LAK gives a two-dimensional crystal of platinum(IV) selenide an electron affinity of 4.3 eV.

PBE+D3(BJ) predicts that a two-dimensional crystal of hexagonal titanium disulphide in P63/mmc (1-layer) has a ⟨d_NN⟩ of 2.436 Å, a thickness t measured between outermost atomic centres of 3.027 Å and a lattice parameter along the a axis of 3.305 Å.

r2SCAN gives orthorhombic ordered W0.5Mo0.5S2 in Cmmm a crystal density of 6.118 g/cc, a ⟨d_NN⟩ of 2.376 Å, a lattice parameter along the a axis of 8.251 Å, a b lattice parameter of 8.252 Å, a lattice constant c of 3.253 Å and an avg. distance from S to its 3 NNs of 2.385 Å.

PET-MAD-S 1.6 (machine-learned potential) gives monoclinic TaNbCN in Pm a heat of formation of -0.9 eV atom⁻¹.

LAK gives the (100) surface of FeB2 in Pnma (11.9 Å film) (remark: doubtful: it includes the strain energy of another functional's geometry) an E_surf of 2.6 J m-2.

LDA gives VHfS4 in P2/m an electronic DOS in a window of about ±0.2 eV centered on the Fermi energy of 0.606 states/eV per atom and a largest local spin magnetic moment μ_spin of 0.044 Bohr magnetons.

PBE0 predicts that a neutral iron antisite on the zinc site (FeZn) in tetragonal zinc iron oxide in I41/amd (28-atom host supercell) (remark: doubtful: the moment doesn't fit the electron count, so bands are partly filled on this k-mesh) has a calculated largest gap near E_F of 1.992 eV, a calculated HOMO-LUMO gap of 0.000 eV, a net spin magnetization integrated over the cell of 5 Bohr magnetons and a largest local spin magnetic moment μ_spin of 4.213 Bohr magnetons. In experiments on undoped ZnFe2O4 (Fd-3m), the band gap is 1.96 eV.

PBE predicts that InGa3P2Sb2 in Fmm2 (remark: doubtful: it includes the strain energy of another functional's geometry) has a formation energy referenced to the P-4m2 phases of In2PSb and Ga2PSb of 7.848 meV atom⁻¹.

PBE gives NiAs-type nickel bismuthide(10-10) (7.2 Å thin film) a workfunction of 4.2 eV.

PBE predicts that a two-dimensional crystal of MoWS2Se2 (remark: doubtful: it includes the strain energy of another functional's geometry) has a mixing energy relative to isostructural WSSe and MoSSe sheets of -2.254 meV atom⁻¹.

HSE06 predicts that orthorhombic Ga3PSb2(010) in Imm2 (19.0 Å thin film) (remark: doubtful: the step to a band edge, which was taken from another method's bands, may not hold here) has an electron affinity of 4.0 eV.

PBEsol predicts that a neutral Te-on-In antisite in InGaTe2 in R-3m (28-atom cell) has an electronic DOS in a window of about ±0.4 eV centered on the Fermi energy of 0.420 states/eV per atom.

r2SCAN predicts that rhombohedral ordered ZnSe0.2Te0.8(11-20) in R3m (6.4 Å thin film) has an E_surf of 0.3 J m-2.

AM05 gives the (001) surface of rock-salt KCl in Fm-3m (15.6 Å film) (remark: doubtful) a calculated energy gap of 3.6 eV. In the lab, bulk KCl (Fm-3m) shows an optical gap of 7.8 eV (lowest absorption peak).

PBEsol gives a neutral In-on-P antisite (next to 4 In) in In2GaP3 in P3m1 (under +0.5% of biaxial strain in the (0001) plane ({111} on the underlying cubic axes), 24-atom cell) an average outward movement of the atoms coordinating the defect site of 0.179 Å and a maximum host-atom displacement of 0.272 Å.

WC gives a slab cut parallel to the (110) plane of elemental lithium (thickness ~11 Å, Cd replacing the outermost Li atoms) an electronic DOS in a window of about ±0.2 eV centered on the Fermi energy of 0.525 states/eV per atom.

PBE predicts that Mn substituting for Ni in RuNiAl2 in Fm-3m (1 in 8) has a substitutional energy of 0.8 eV.

TPSS predicts that neutral fluorine at an interstitial site (F_i) in monoclinic caustic soda in P21/m (24-atom host supercell) has a net spin magnetization integrated over the cell of 0.999 Bohr magnetons and a largest local spin magnetic moment μ_spin of 0.160 Bohr magnetons.

PBEsol gives the neutral zinc vacancy (VZn) (site 1 of 6) in trigonal ordered ZnS0.5Se0.5 in P3m1 (36-atom host supercell) an average outward movement of the atoms coordinating the defect site of -0.203 Å and a maximum host-atom displacement of 0.226 Å.

PBE predicts that tetragonal lithium tetraselenophosphate(100) in I-42m (11.9 Å thin film) has a valence band maximum below the vacuum level of 5.3 eV.

PBEsol gives orthorhombic Ta2S5 in Pmmn a lattice parameter along the a axis of 4.612 Å, a b lattice parameter of 14.91 Å, a lattice constant c of 5.194 Å, a crystal density of 4.855 g/cc, a ⟨d_NN⟩ of 2.264 Å and a minimum distance between any two atoms of 2.154 Å.

rev-vdW-DF2 predicts that a sheet of NiPtO4 in P2/m (2 layers) has a cleavage energy E_cl of 0.3 J m-2.

SevenNet-l3i5 (machine-learned potential) gives neutral hydrogen at an interstitial site (H_i) in hexagonal diamond (carbon) (relative to the pure elements, supercell of 72 atoms) a ΔE_f of 3.6 eV.

r2SCAN predicts that a two-dimensional crystal of trigonal SnSTe in P3m1 (thickness of 3 layers) (remark: doubtful) has a workfunction of 5.7 eV.

r2SCAN predicts that Nb2CN in R-3m has an atomic volume of 11 Å³/atom.

LDA gives a slab cut parallel to the (100) plane of Ta3B2 (thickness ~9 Å, V replacing the outermost Ta atoms) an electronic DOS in a window of about ±0.2 eV centered on the Fermi energy of 0.651 states/eV per atom.

r2SCAN predicts that the neutral tellurium vacancy (VTe) (site 4 of 4) in monoclinic SnGe4SeTe4 in Cm (30-atom host supercell) has a calculated HOMO-LUMO gap of 0.000 eV.

LAK gives tetragonal AuCu2AsS4 in P-42m an electronic DOS in a window of about ±0.4 eV centered on the Fermi energy of 0.429 states/eV per atom.

PBEsol gives C substituting for N (site 3 of 4) in ScIn5N6 in R3 (1 in 12) (remark: doubtful: the moment doesn't fit the electron count, so bands are partly filled on this k-mesh) a net spin magnetization integrated over the cell of 0.750 Bohr magnetons and a largest local spin magnetic moment μ_spin of 0.314 Bohr magnetons.

HSEsol predicts that tetragonal lanthanum orthovanadate in I41/amd has a calculated energy gap of 4.5 eV. Measurements on LaVO4 (monoclinic monazite, P21/c) find a band gap of 3.4 eV (powder, 300 K, diffuse reflectance).

GFN1-xTB (tight binding) gives a neutral Nb vacancy in NbWS2Se2 in P-6m2 (24-atom cell) an electronic DOS in a window of about ±0.4 eV centered on the Fermi energy of 0.578 states/eV per atom.

LDA gives C54 titanium disilicide(001) (10.6 Å thin film) a workfunction of 4.0 eV. As measured, TiSi2 (Fddd) has a work function of 3.95 eV.